Calculated properties

zinc selenide (P42/mnm) | HSE06 hybrid DFT | energy of formation: -0.82 eV per atom [experiment: ZnSe (F-43m): formation enthalpy = -163 kJ/mol, or -0.8447 eV/atom (298 K)]
Y4PdAuPb2 (Pm), 1 + 1 superlattice | DFT (PBEsol) | energy of formation: -0.73 eV per atom
Co6NiPt (P4/mmm), 1:1 superlattice | DFT (PBEsol) | net moment: 1.37 μB per atom
FrCdAs (P-6m2) | PET-MAD-S 1.6 (machine-learned potential) | volume: 36.3 Å³ per atom
RhAuIn4 (P4/mmm) | r2SCAN meta-GGA | lattice constant a: 4.506 Å | lattice constant c: 6.583 Å | density: 9.432 g/cm³ | mean distance to the nearest neighbour: 2.756 Å | mean distance from In to its 10 nearest neighbours: 3.049 Å
Pu2Ir3Rh3B4 (P6/mmm), 2:2 superlattice | r2SCAN meta-GGA | density of states within about 0.4 eV of the Fermi level: 0.582 states/eV per atom | spin polarisation near the Fermi level: 59.23 % | largest spin moment on one atom: 5.364 μB
CeSnO4 (P4/nmm), 2:2 superlattice | MS-PBEl | energy of formation: -2.31 eV per atom
Ru2Al3 (I4/mmm) | HSE06 hybrid DFT | calculated band gap: 0.00 eV
Ti2CuZn3 (R-3m) | HSE06 hybrid DFT | volume: 14.8 Å³ per atom
rutile tin dioxide (P42/mnm) | r2SCAN meta-GGA | shear modulus (Hill average): 98.85 GPa | Young's modulus (Hill average): 256.0 GPa | elastic constant C11: 256.3 GPa | elastic constant C12: 175.8 GPa | elastic constant C13: 151.2 GPa | elastic constant C33: 436.1 GPa [experiment: shear modulus = 101.7 GPa, Young's modulus = 263 GPa (298 K), C11 = 262 GPa (single crystal, ultrasonic pulse superposition), C12 = 177.2 GPa (single crystal), C13 = 155.5 GPa (single crystal), C33 = 449.6 GPa (cassiterite (rutile structure), 298 K)]
CsRb3Pt2Sb4 (Amm2) | DFT (PBEsol) | volume: 35.4 Å³ per atom
Sr2FeCuO4 (C2/m), 2:2 superlattice | r2SCAN meta-GGA (remark: not the ground state; doubtful) | hole mass (harmonic mean over directions): 0.867 m_e
TaNb2Mo3 (Cmmm) | r2SCAN meta-GGA | energy of formation: -0.15 eV per atom
BaPdAgBi2 (P4/nmm) | TPSS | density of states within about 0.4 eV of the Fermi level: 0.379 states/eV per atom
Hf3Ti3Au2 (Pmma), 2:2 superlattice | PET-OMat-S (machine-learned potential) | bulk modulus: 117 GPa
Al2SeSBrCl (Pm), 1 + 1 superlattice | CAM-B3LYP | onset of strong absorption (10 per μm): 8.254 eV | reflectance at 589 nm: 8.361 % | refractive index at 589 nm: 1.814 | extinction coefficient at 589 nm: 0.000 | refractive index at 193 nm: 2.075 | extinction coefficient at 193 nm: 0.000
Ti2HfTaC2N2 (C2/m), 2:2 superlattice | DFT (PBEsol) | energy of formation: -1.33 eV per atom
Cs2Zn2AsP (P-6m2), 1:1 superlattice | DFT (PBEsol) | density: 4.851 g/cm³ | mean distance to the nearest neighbour: 2.839 Å | lattice constant a: 4.154 Å | lattice constant c: 11.51 Å | mean distance from As to its 3 nearest neighbours: 2.399 Å | mean distance from P to its 3 nearest neighbours: 2.399 Å
YSiGe (P6/mmm), 2:2 superlattice | HSE06 hybrid DFT | density of states within about 0.4 eV of the Fermi level: 0.442 states/eV per atom
PdAg2Au2 (Pmmn), 2:2 superlattice | PET-OMAD-S (machine-learned potential) | bulk modulus: 147 GPa
TiCuAu (P6/mmm), 1 + 1 superlattice | DFT (PBEsol) | volume: 14.9 Å³ per atom
Mg2YLuAu4Zn4 (P2/c), 2:2 superlattice | DFT (PBEsol) | energy of formation: -0.56 eV per atom
HfZrCu2Ga2 (P-3m1), 1:1 superlattice | DFT (PBEsol) | density of states within about 0.4 eV of the Fermi level: 0.656 states/eV per atom | shear modulus (Hill average): 78.05 GPa | Young's modulus (Hill average): 196.8 GPa | highest zone-centre vibration of the computed cell: 257.2 cm⁻¹ | Poisson's ratio (Hill average): 0.260 | longitudinal speed of sound in a polycrystal: 5.083 km/s
rock-salt InSe (Fm-3m) | DFT (PBEsol) | density of states within about 0.4 eV of the Fermi level: 0.450 states/eV per atom
Ta5V5Cu2 (Pmmm), 1:1 superlattice | r2SCAN meta-GGA | mean distance from Ta to its 14 nearest neighbours: 2.886 Å
V2Cr2GaSnC2 (P-3m1), 2:2 superlattice | r2SCAN meta-GGA (remark: doubtful) | volume: 12.7 Å³ per atom
CdHgOTe (P-4), 2 + 2 superlattice | SevenNet-l3i5 (machine-learned potential) (remark: doubtful: it relaxed to a cell whose proportions differ from the given one's by over 8%) | volume: 25.2 Å³ per atom
TiWRu6Al4 (Pmma), 2 + 2 superlattice | r2SCAN meta-GGA | density: 9.492 g/cm³ | mean distance to the nearest neighbour: 2.585 Å | lattice constant a: 4.279 Å | lattice constant b: 3.042 Å | lattice constant c: 25.43 Å | mean distance from Ti to its 8 nearest neighbours: 2.631 Å
Ga2RuIr (Fm-3m) | TPSS (remark: doubtful: it includes the strain energy of another functional's geometry) | energy of formation: -0.48 eV per atom
ZrRu2Si2 (I4/mmm) | DFT (PBEsol) | bulk modulus: 203 GPa
Ba6S5 (C2/m) | PET-OMAD-S (machine-learned potential) | elastic Debye temperature: 221.4 K
HfTiCo2Pd2In2 (P4mm), 1:1 superlattice | PET-OMat-S (machine-learned potential) | shear modulus (Hill average): 43.16 GPa | Young's modulus (Hill average): 117.5 GPa | highest zone-centre vibration of the computed cell: 218.4 cm⁻¹ | Poisson's ratio (Hill average): 0.361 | longitudinal speed of sound in a polycrystal: 4.406 km/s | transverse speed of sound in a polycrystal: 2.055 km/s